| formula | symmetry | case | method | remark | result | measured |
|---|---|---|---|---|---|---|
| Hf2SiO | #194 | +0.5% biaxial strain in the (0001) plane | HSE06 hybrid DFT | without LO-TO splitting | maximum zone-center phonon frequency (no LO-TO splitting) 460 1/cm | - |
| ordered Mg0.25Zn0.75S | #215 | - | r2SCAN+D4 | - | average volume per atom 20.1 Å³/atom | - |
| ScInAu2O6 | #10 | - | HSE06 hybrid DFT | - | calculated Eg (direct) 2.237 eV | - |
| BaTe3 | C2/m | - | DFT (PBEsol) | - | E_f -0.84 eV atom⁻¹ | - |
| Ag2CdSiSeTe3 | #8 | - | DFT (PBEsol) | doubtful: the gap is so narrow that the bands may be inverted | electron band mass 0.06 m₀ | - |
| ordered Zn0.5Cd0.5Al2O4 | #12 | - | DFT (PBEsol) | - | average volume per atom 10.0 Å³/atom | - |
| Ti3MoIr2 | #65 | -0.5% biaxial strain in the (001) plane | OFR2 | - | average volume per atom 14.7 Å³/atom | - |
| magnesium sulfide (MgS) | #186 | - | MACE-MPA-0 (machine-learned potential) | - | average volume per atom 23.2 Å³/atom | MgS (Fm-3m): volume 17.61 Å³/atom (diffraction) |
| Sc8Se7S5 | C2 | - | r2SCAN meta-GGA | - | electron band mass 0.47 m₀ | - |
| Al2BAs3 | #156 | +2% biaxial strain in the (0001) plane | r2SCAN meta-GGA | - | energy difference ΔE with respect to the unstrained lattice 8.571 meV/atom; average of the two in-plane principal stresses (tension taken as positive) 3.351 GPa | - |
| InAl3PSb3 | R3m | - | DFT (PBEsol) | - | average volume per atom 28.2 Å³/atom | - |
| PbCd5S6 | #146 | - | DFT (PBEsol) | - | electron band mass 0.25 m₀ | - |
| MgCd2Zn2O5 | R3m | - | r2SCANh | - | calculated Eg (direct) 1.489 eV | - |
| MgZn2O3 | #186 | - | DFT-LDA | doubtful: it includes the strain energy of another functional's geometry | E_f -2.18 eV atom⁻¹ | - |
| aluminum nitride (AlN) | #160 | - | WC | doubtful: it includes the strain energy of another functional's geometry | total energy per atom referenced to the wurtzite (B4) structure 13.93 meV/atom | - |
| barium hexafluorosilicate (BaSiF6) | #148 | - | r2SCAN meta-GGA | without LO-TO splitting | maximum zone-center phonon frequency (no LO-TO splitting) 742 1/cm | - |
| NaRuF6 | R-3 | +1% biaxial strain in the (0001) plane | PET-OMat-S (machine-learned potential) | doubtful: it relaxed to a cell whose proportions differ from the given one's by over 8% | lowest ω_opt(Γ) (< 0 if imaginary) 43.89 1/cm | - |
| CsPSO2 | #71 | - | DFT (PBEsol) | - | average volume per atom 24.9 Å³/atom | CsPSO2 (P21/c): volume 23.69 Å³/atom (diffraction) |
| ordered Cd0.25Mg0.75S0.75Se0.25 | #25 | - | HLE17 | doubtful | hole effective mass (harmonic mean over directions) 0.820 m₀ | - |
| ordered In0.25Ga0.25Al0.5N | #111 | +2% biaxial strain in the (001) plane | PET-OMat-S (machine-learned potential) | - | energy difference ΔE with respect to the unstrained lattice 6.886 meV/atom; average of the two in-plane principal stresses (tension taken as positive) 4.427 GPa | - |
| LiLu2RuO6 | #14 | -2.4% uniaxial strain along [010], other dimensions held | DFT (PBEsol) | doubtful: the gap is so narrow that the bands may be crossed or inverted | calculated VBM–CBM gap 0.04 eV | - |
| ordered Hf0.25Ti0.75Ir | #44 | - | DFT (PBEsol) | - | polycrystalline longitudinal sound velocity 4.752 km/s; shear sound speed (polycrystalline) 2.244 km/s; Debye temperature from elastic constants 303.5 K | - |
| ordered HfCl2I0.5Br1.5 | #1 | - | rVV10 | doubtful | electron band mass 1.51 m₀ | - |
| Ca2CdTeO6 | R3 | - | r2SCAN meta-GGA | - | average volume per atom 13.2 Å³/atom | - |
| YScIrNi | F-43m | - | DFT-LDA | - | average volume per atom 16.9 Å³/atom | - |
| LaCl2Br | #166 | - | r2SCAN+D3(BJ) | - | average volume per atom 27.8 Å³/atom | - |
| Cs2AgBr | #160 | on the lattice of Cs2AgCl | DFT (PBEsol) | - | calculated VBM–CBM gap 1.51 eV | - |
| HfTiMo2N4 | P2/m | - | rMS-RPBEl | - | electronic density of states near the Fermi level (within about 0.2 eV) 0.309 states/eV per atom | - |
| SrZrPb2O7 | #5 | - | r2SCAN meta-GGA | - | electron band mass 0.39 m₀ | - |
| ordered Hg0.25Mg0.75S0.5Se0.5 | #25 | - | DFT (PBEsol) | - | calculated VBM–CBM gap 1.36 eV | - |
| tellurium (Te) | #152 | - | PET-OMat-S (machine-learned potential) | - | average volume per atom 35.2 Å³/atom | volume 34.00 Å³/atom (diffraction) |
| RbNa2NbO4 | #121 | - | r2SCAN meta-GGA | doubtful | hole effective mass (harmonic mean over directions) 4.064 m₀ | - |